At the r2SCAN+rVV10 level, Sr2SbI (P63/mmc) shows a calculated direct gap E_g^dir of 1.29 eV.
At the HSE level, KLuHgTe3 (Cmcm) shows a calculated direct gap E_g^dir of 1.60 eV.
At the HSE level, Rb2SCl6 (Fm-3m) shows a calculated direct gap E_g^dir of 3.01 eV.
At the HSE level, CsTlY2Te4 (P2/m) shows a calculated direct gap E_g^dir of 1.81 eV.
According to HSE, Ca4BiBr5 (Cmmm) has a calculated direct gap E_g^dir of 2.39 eV.
According to HSE, Lu4As2Te3 (Immm) has a calculated direct gap E_g^dir of 0.77 eV.
At the HSE level, SnRb4SbI3 (P3m1) shows a calculated direct gap E_g^dir of 0.66 eV.
According to HSE, PbSr2 (Pnma) has a calculated direct gap E_g^dir of 0.28 eV.
According to r2SCAN+rVV10, NiAs-type MgTe has a calculated direct gap E_g^dir of 2.78 eV. When MgTe (F-43m) is measured, the band gap is 3.5 eV (quoted in the Experimental column of Table 1).
At the r²SCAN level, Cs2MnF5 (P4/mmm) shows a calculated direct gap E_g^dir of 1.81 eV.
At the HSE level, NaAuSe (Fddd) shows a calculated direct gap E_g^dir of 3.06 eV.
According to r2SCAN+U, CoKCl3 (Pm-3m) has a calculated direct gap E_g^dir of 3.18 eV.
At the HSE level, Sn2InCsTe6 (P-31m) shows a calculated direct gap E_g^dir of 0.82 eV.
According to HSE, Ti2CaO5 (Cmcm) has a calculated direct gap E_g^dir of 4.44 eV.
At the r²SCAN level, AcOBr (P4/nmm) shows a calculated direct gap E_g^dir of 4.74 eV.
According to HSE, ordered AuI0.25Cl1.75 (P1) has a calculated direct gap E_g^dir of 1.76 eV.